Calculated properties

ordered InSe$_{0.75}$S$_{0.25}$ in P3m1; r2SCAN+D3(BJ); computed widest gap near the Fermi level: 0.944 eV; computed gap between filled and empty levels: 0.944 eV
LaRbS2 in R-3m, no. 166, Lu at the La position, substitution level 1/7; rev-vdW-DF2; computed widest gap near the Fermi level: 2.342 eV; computed gap between filled and empty levels: 2.342 eV [experiment: LaRbS2 (R-3m): band gap = 3.84 eV (doped, band edge in photoluminescence excitation)]
WSeS in P-3m1, neutral S vacancy (site 1 of 2), 36-atom cell; GFN1-xTB (tight binding); computed widest gap near the Fermi level: 0.640 eV; computed gap between filled and empty levels: 0.640 eV [experiment: WSeS (P3m1): optical gap = 1.89 eV (film, 1 layer, 4 K, reflectance contrast and photoluminescence)]
rock-salt BaO; r²SCAN; computed widest gap near the Fermi level: 2.370 eV; computed gap between filled and empty levels: 2.370 eV [experiment: band gap = 3.8 eV]
SrFe$_2$P$_4$O$_{14}$ in P$\bar{1}$, Ge-for-Fe substitution ($\mathrm{Ge_{Fe}}$) (site 2 of 2), 1/4 substitution; GGA-PBE (remark: not the ground state); computed widest gap near the Fermi level: 0.856 eV; computed gap between filled and empty levels: 0.000 eV
Sr2H3I in P-3m1; HSE; computed widest gap near the Fermi level: 2.971 eV; computed gap between filled and empty levels: 2.971 eV
Sc$_3$AlGa$_2$N$_6$ in C2/m, neutral vacancy on the Sc sublattice ($\mathrm{V_{Sc}}$) (site 2 of 2), simulation box of 36 atoms; GGA-PBE; computed widest gap near the Fermi level: 1.578 eV; computed gap between filled and empty levels: 0.000 eV
ZnIn$_2$GeO$_6$ in R$\bar{3}$, Bi-for-Ge substitution ($\mathrm{Bi_{Ge}}$), 1/4 substitution; GGA-PBEsol; computed widest gap near the Fermi level: 0.964 eV; computed gap between filled and empty levels: 0.000 eV
ordered Ge$_{1.5}$Si$_{1.5}$N$_4$ in Cc; HSE06@PBE; computed widest gap near the Fermi level: 4.975 eV; computed gap between filled and empty levels: 4.975 eV
Ga2AlAs3 in Cm, Se substituting for As (next to 1 Al and 3 Ga), under -1% of biaxial strain in the (001) plane, 1 in 15; GGA-PBE; computed widest gap near the Fermi level: 0.957 eV; computed gap between filled and empty levels: 0.000 eV
HfSSe in P$\bar{3}$m1, P-for-S substitution ($\mathrm{P_{S}}$), with 12.5% phosphorus; HSE (remark: doubtful); computed widest gap near the Fermi level: 0.761 eV; net spin moment of the cell: 0.499 μB; largest spin moment on one atom: 0.080 μB
ordered Mg$_{0.5}$Zn$_{0.5}$O in P3m1, neutral Cu interstitial defect ($\mathrm{Cu_{i}}$), simulation box of 36 atoms; mBJ; computed widest gap near the Fermi level: 2.063 eV; computed gap between filled and empty levels: 0.000 eV [experiment: Mg0.5Zn0.5O (alloy): band gap = 4.5 eV (film, metastable solid solution)]
ordered GaSe$_{0.5}$S$_{0.5}$ in P$\bar{6}$m2, neutral antisite Se on the Ga sublattice ($\mathrm{Se_{Ga}}$) (next to 1 Ga and 3 S), simulation box of 32 atoms; DFT-LDA; computed widest gap near the Fermi level: 0.690 eV; computed gap between filled and empty levels: 0.000 eV
zinc-blende AlN, P-for-N substitution ($\mathrm{P_{N}}$), 1/27 substitution; HSE06@PBE; computed widest gap near the Fermi level: 3.362 eV; computed gap between filled and empty levels: 3.362 eV [experiment: undoped AlN (zincblende, F-43m): band gap = 5.34 eV]
cubic ZnS; GGA-PBEsol; computed widest gap near the Fermi level: 2.082 eV; computed gap between filled and empty levels: 2.082 eV [experiment: band gap = 3.66 eV (zincblende, 300 K)]
wurtzite MgTe in P63mc, neutral H interstitial, 36-atom cell; GGA-PBEsol; computed widest gap near the Fermi level: 1.276 eV; computed gap between filled and empty levels: 0.516 eV [experiment: undoped MgTe (β, wurtzite, P63mc): band gap = 3.49 eV (direct)]
Mg$_2$GeHfO$_6$ in R3, neutral vacancy on the Ge sublattice ($\mathrm{V_{Ge}}$), simulation box of 40 atoms; r2SCAN+rVV10; computed widest gap near the Fermi level: 3.607 eV; computed gap between filled and empty levels: 0.000 eV
ilmenite-type ZnSnO$_3$; HSE06@PBE; computed widest gap near the Fermi level: 3.007 eV; computed gap between filled and empty levels: 3.007 eV [experiment: optical gap = 3.7 eV (at an unstated temperature, by optical absorption)]
B-Ta$_2$O$_5$; HSE06@PBE; computed widest gap near the Fermi level: 4.973 eV; computed gap between filled and empty levels: 4.973 eV [experiment: Ta2O5 (phase not stated): band gap = 4.2 eV (300 K)]
ordered Cd$_{0.75}$Zn$_{0.25}$S$_{0.75}$Se$_{0.25}$ in Pm, Li-for-Zn substitution ($\mathrm{Li_{Zn}}$), 1/4 substitution; SCAN; computed widest gap near the Fermi level: 1.738 eV; computed gap between filled and empty levels: 0.000 eV
ordered In$_{0.5}$Al$_{0.5}$N in I$\bar{4}$2d; HSE06@PBE; computed widest gap near the Fermi level: 2.514 eV; computed gap between filled and empty levels: 2.514 eV [experiment: In0.5Al0.5N (alloy, wurtzite, P63mc): optical gap = 2.56 eV (film, sputtered on sapphire, degenerate n-type 10^20-10^21 cm-3, Burstein-Moss shifted)]
antifluorite Li$_2$Te in Fm$\bar{3}$m; DFT-LDA; computed widest gap near the Fermi level: 2.294 eV; computed gap between filled and empty levels: 2.294 eV
ordered Si$_{0.5}$Ge$_{0.5}$ in Cm, neutral antisite Ge on the Si sublattice ($\mathrm{Ge_{Si}}$) (next to 3 Ge and 1 Si), simulation box of 36 atoms; DFT-LDA; computed widest gap near the Fermi level: 0.485 eV; computed gap between filled and empty levels: 0.485 eV [experiment: Si0.5Ge0.5 (alloy, amorphous): optical gap = 1.43 eV (film, hydrogenated a-Si,Ge:H, about 50 at.% Ge, magnetron sputtered, Tauc plot)]
SnSi$_5$C$_6$ in P3m1, neutral antisite Si on the C sublattice ($\mathrm{Si_{C}}$) (site 5 of 6), simulation box of 36 atoms; HSE06@PBE; computed widest gap near the Fermi level: 1.619 eV; computed gap between filled and empty levels: 1.619 eV